When rock-salt SnTe is calculated with DFT-PBEsol, the a-axis length is 6.275 angstrom, the mass per unit volume is 6.622 g/cc, the average nearest-neighbor distance ⟨dNN⟩ is 3.137 angstrom and the minimum nearest-neighbour distance is 3.137 angstrom. As measured, it has a = 6.313 Å (fcc, 298 K) and a density of 6.51 g/cm³ (NaCl structure).

When vanadium replacing Ti in orthorhombic N3 P1 Ti1 in Amm2 (1 in 6) is calculated with DFT-r2SCAN, the a-axis length is 2.806 angstrom, the b-axis lattice constant is 5.308 angstrom, the c-axis lattice parameter is 8.494 angstrom, the average distance from the dopant site to its 5 nearest neighbors is 1.941 angstrom and the ΔV_atom/V_atom is -0.556 %.

We ran r2SCAN+D3(BJ) on O1-CoO2 and found that its a-axis length is 2.782 angstrom and its c-axis lattice parameter is 4.276 angstrom. Experiment gives it a = 2.822, c = 4.29 Å (powder, in situ X-ray diffraction).

We ran DFT-PBEsol on trigonal C1 Ge1 Si2 in P3m1 and found that its a-axis length is 3.383 angstrom and its c-axis lattice parameter is 18.02 angstrom.

We ran DFT-PBEsol on ZrO2 in P42/nmc and found that its a-axis length is 3.576 angstrom and its c-axis lattice parameter is 5.165 angstrom. In experiments on it, a = 5.11 Å (tetragonal, face-centred fluorite-type cell).

When Bi replacing Ti in monoclinic zirconium titanium oxide ZrTiO4 in P21 (1 in 4) is calculated with DFT-PBE, the a-axis length is 5.155 angstrom, the b-axis lattice constant is 5.048 angstrom, the c-axis lattice parameter is 5.471 angstrom, the average distance from the dopant site to its 7 nearest neighbors is 2.305 angstrom and the ΔV_atom/V_atom is 7.487 %.

We ran DFT-PBE on Sc5N4P in R-3m and found that its a-axis length is 3.243 angstrom and its c-axis lattice parameter is 41.80 angstrom.

We ran DFT-PBEsol on Sr replacing Rb in cubic rubidium cesium platinum iodide RbCsPtI6 in F-43m (1 in 4) and found that its a-axis length is 11.14 angstrom and its ΔV_atom/V_atom is -2.182 %.

We ran DFT-PBE on Zn replacing Ga in rhombohedral gallium aluminum oxide GaAlO3 in R3c (1 in 8) and found that its a-axis length is 4.944 angstrom, its c-axis lattice parameter is 13.36 angstrom, its average distance from the dopant site to its 6 nearest neighbors is 2.096 angstrom and its ΔV_atom/V_atom is 0.452 %.

We ran DFT-PBE on C replacing N (site 3 of 5) in monoclinic Al4 Ga4 N5 P3 in Pm (10% C) and found that its a-axis length is 4.878 angstrom, its b-axis lattice constant is 3.365 angstrom, its c-axis lattice parameter is 14.02 angstrom, its average distance from the dopant site to its 4 nearest neighbors is 1.991 angstrom and its ΔV_atom/V_atom is 0.094 %.

When tetragonal Cu1 La1 O1 Se1 in P4/nmm is calculated with DFT-PBEsol, the a-axis length is 4.017 angstrom, the c-axis lattice parameter is 8.642 angstrom, the mass per unit volume is 7.084 g/cc, the average nearest-neighbor distance ⟨dNN⟩ is 2.420 angstrom and the minimum nearest-neighbour distance is 2.356 angstrom. Experiment gives it a = 4.067, c = 8.797 Å (powder, X-ray diffraction).

When As replacing Te (site 1 of 4) in rhombohedral Cd5 Se1 Te4 in R3m (1 in 16) is calculated with DFT-PBE, the a-axis length is 4.596 angstrom, the c-axis lattice parameter is 56.58 angstrom, the average distance from the dopant site to its 4 nearest neighbors is 2.631 angstrom and the ΔV_atom/V_atom is -1.158 %.

When PbB2GeO6 in R-3 is calculated with DFT-PBEsol, the a-axis length is 4.806 angstrom and the c-axis lattice parameter is 16.55 angstrom.

We ran r2SCAN+rVV10 on Sb substituting for Se (site 7 of 7) in W4Se7Te in P3m1 (1 in 21) and found that its a-axis length is 3.346 angstrom, its c-axis lattice parameter is 26.56 angstrom, its average distance from the dopant site to its 3 nearest neighbors is 2.737 angstrom and its ΔV_atom/V_atom is 0.573 %.

When monoclinic tantalum niobium nitride Ta3Nb5N8 in Pm is calculated with DFT-PBEsol, the a-axis length is 5.112 angstrom, the b-axis lattice constant is 5.529 angstrom and the c-axis lattice parameter is 5.911 angstrom.

When Pb replacing Tl in cubic cesium indium thallium hydride Cs2InTlH6 in Fm-3m (1 in 4) is calculated with DFT-PBEsol (remark: doubtful: the k-mesh, or the interpolation on it, may be too coarse), the a-axis length is 8.969 angstrom, the average distance from the dopant site to its 6 nearest neighbors is 2.354 angstrom and the ΔV_atom/V_atom is 4.022 %.

We ran DFT-PBE on HfNbIr2O8 in C2/m and found that its a-axis length is 9.372 angstrom, its b-axis lattice constant is 6.395 angstrom, its c-axis lattice parameter is 4.687 angstrom and its lattice angle β of the conventional cell is 90.06 deg.

We ran r2SCAN+rVV10 on rhombohedral Ge1 Sb2 Te4 in R3m and found that its a-axis length is 4.247 angstrom and its c-axis lattice parameter is 42.02 angstrom.

We ran PBE+D3(BJ) on monoclinic hafnium zirconium niobium sulfide HfZrNbS6 in Cm and found that its a-axis length is 12.95 angstrom, its b-axis lattice constant is 3.503 angstrom, its c-axis lattice parameter is 8.360 angstrom, its mass per unit volume is 5.037 g/cc, its average nearest-neighbor distance ⟨dNN⟩ is 2.500 angstrom and its lattice angle β of the conventional cell is 105.1 deg.

We ran DFT-PBEsol on rhombohedral tantalum niobium carbide Ta3NbC3 in R3m and found that its a-axis length is 3.109 angstrom and its c-axis lattice parameter is 30.49 angstrom.

We ran DFT-PBEsol on ZB InAs and found that its a-axis length is 6.093 angstrom, its mass per unit volume is 5.572 g/cc, its average nearest-neighbor distance ⟨dNN⟩ is 2.638 angstrom and its average distance from As to its 4 nearest neighbors is 2.638 angstrom. Experiment gives it a = 6.06 Å (300 K) and a density of 5.667 g/cm³ (zincblende).

We ran DFT-PBE on Cl replacing Se in trigonal Cu1 Fe1 O1 Se1 in P3m1 (25% Cl) (remark: not the ground state) and found that its a-axis length is 3.450 angstrom, its c-axis lattice parameter is 6.063 angstrom, its average distance from the dopant site to its 4 nearest neighbors is 2.560 angstrom and its ΔV_atom/V_atom is -0.721 %.

We ran DFT-PBEsol on a (100) film of ruthenium boride RuB2 (about 7 Å thick) and found that its a-axis length is 4.024 angstrom, its b-axis lattice constant is 4.625 angstrom, its average nearest-neighbor distance ⟨dNN⟩ is 1.881 angstrom and its separation of the outermost nuclei along the surface normal is 5.552 angstrom.

When tetragonal As1 Ni2 Sb1 Zn2 in P4mm is calculated with DFT-PBEsol, the a-axis length is 3.561 angstrom and the c-axis lattice parameter is 6.902 angstrom.